Simulation summary

According to PBEsol+DMFT, Fe<sub>7</sub>Al<sub>2</sub> in P-3m1 has a largest lasting moment of a d shell in the paramagnet of 2.225 μB and a largest instantaneous moment of a d shell of 2.544 μB.
At the r²SCAN level, Lu<sub>4</sub>ZrAg<sub>5</sub> in P4/mmm (+5.4% shear strain between [001] and [110]) shows a mean distance to the nearest neighbour of 2.959 Å, a shortest distance from Zr to its first shell of neighbours of 2.914 Å and a longest distance from Zr to its first shell of neighbours of 3.095 Å.
According to HSE, RbTl3I4 in Cmmm has an elastic Debye temperature of 95.01 K.
According to PET-OMat-S (machine-learned potential), TiNbSb in I4/mmm (remark: without LO-TO splitting) has a highest zone-center phonon frequency of 243 cm-1.
According to r²SCAN, Au<sub>2</sub>AlGaO<sub>4</sub> in R-3m has a bulk modulus of 187 GPa.
At the GGA-PBEsol level, KBaHgBi in F-43m shows a bulk modulus of 24 GPa.
At the HSE03 level, W3Ir2Ni in P4/mmm shows a theoretical band gap of 0.00 eV.
At the GGA-PBEsol level, BeHgGeSe<sub>4</sub> in I-4 shows a lowest optical phonon at the zone centre (negative if imaginary) of 51.70 cm⁻¹.
At the MACE-MPA-0 (machine-learned potential) level, SrCaSn<sub>4</sub> in P2/m shows a volume of 31.2 Å³/atom.
According to revTPSS, K2PbMo2O8 in R-3m (on the lattice of Tl2PbMo2O8) (remark: doubtful) has a mean electron effective mass of 1.58 m_e.
According to PBEsol+U+SOC, MgLaCu<sub>2</sub> in Fm-3m has a density of states within about 0.2 eV of the Fermi level of 0.809 states/eV per atom.
According to rev-vdW-DF2, HfSnVS<sub>6</sub> in P312 has a formation energy of -0.99 eV/atom.
According to LDA, MgCdTe<sub>2</sub> in P4/mmm has an elastic constant C13 of 34.96 GPa, an elastic constant C33 of 102.8 GPa, an elastic constant C44 of 23.27 GPa, a Poisson's ratio (Hill average) of 0.296, a longitudinal speed of sound in a polycrystal of 3.855 km/s and a transverse speed of sound in a polycrystal of 2.074 km/s.
According to r²SCAN, IrMn<sub>3</sub>Ag<sub>2</sub> in Pm (-3% biaxial strain in the (001) plane) has a theoretical band gap of 0.00 eV.
At the r²SCAN level, Sr9Cd4Bi9 in Pbam (+2% biaxial strain in the (010) plane, other dimensions held) shows a density of states within about 0.4 eV of the Fermi level of 0.294 states/eV per atom, an energy relative to the unstrained cell of 6.622 meV/atom and a mean in-plane stress, positive in tension of 1.433 GPa.
According to GGA-PBEsol, Co<sub>4</sub>AgFe in Pmm2 has a bulk modulus of 191 GPa.
According to GGA-PBEsol, Ni<sub>3</sub>ZnAl<sub>2</sub> in P4/mmm has a density of states within about 0.2 eV of the Fermi level of 0.462 states/eV per atom.
According to r²SCAN, Pt6AgAu in P4/mmm (-1.5% biaxial strain in the (001) plane) has a volume of 15.6 Å³/atom.
At the LDA level, Xe in Im-3m (+3.6% shear strain between [001] and [110]) (remark: doubtful) shows a hole mass (harmonic mean over directions) of 1.010 m_e.
At the rev-vdW-DF2 level, NbWMoSe<sub>6</sub> in P3m1 shows a formation energy of -0.67 eV/atom.
Experiment gives GeTe (Fm-3m) at ambient pressure a volume of 27.27 Å³/atom (diffraction). At the r²SCAN+SOC level, cubic GeTe in Fm-3m (at 4 GPa) shows a volume of 24.9 Å³/atom.
In the lab, unstrained SiC (6H, P63mc) shows a band gap of 3.0 eV (300 K). According to HSE, 36H-carborundum (+2.25% shear strain between [0001] and [11-20]) has a theoretical band gap of 2.59 eV.
At the r²SCAN level, Ti<sub>8</sub>Co<sub>7</sub>Ir in I4/mmm (at 12 GPa) shows a lattice constant a of 8.328 Å, a lattice constant c of 5.889 Å, a density of 8.030 g/cm³, a mean distance to the nearest neighbour of 2.527 Å, a shortest distance from Ti to its first shell of neighbours of 2.514 Å and a longest distance from Ti to its first shell of neighbours of 2.994 Å.
At the optB88-vdW level, HfTiV<sub>2</sub>Si<sub>4</sub> in Pmmm (remark: doubtful: it includes the strain energy of another functional's geometry) shows a formation energy of -0.26 eV/atom.
According to GGA-PBEsol, CaAgAs in P6<sub>3</sub>mc has a formation energy of -0.77 eV/atom.
According to PET-OMat-S (machine-learned potential), TlErS<sub>2</sub> in P6<sub>3</sub>/mmc has a lowest optical phonon at the zone centre (negative if imaginary) of 31.27 cm⁻¹.
At the r²SCAN level, TiGeO<sub>4</sub> in I-4 shows a formation energy of -2.49 eV/atom.
At the HSE level, RhSnTe in P21/c shows a theoretical band gap of 0.54 eV.
At the PET-OMAD-S (machine-learned potential) level, In<sub>2</sub>Ge<sub>2</sub>O<sub>7</sub> (indium digermanate) in Fd-3m (-1.5% biaxial strain in the (111) plane) shows an energy relative to the unstrained cell of 4.311 meV/atom and a mean in-plane stress, positive in tension of -4.462 GPa.
According to HSE06+D3(BJ), cyclododecasulfur (sulphur) (-1.5% biaxial strain in the (001) plane) has a theoretical smallest direct gap of 3.333 eV.
According to HSE, RuCo2NiGe2 in P3m1 has a net magnetic moment of 0.72 μB/atom.
At the HSE level, LaHfBiO<sub>6</sub> in P312 shows a volume of 15.0 Å³/atom.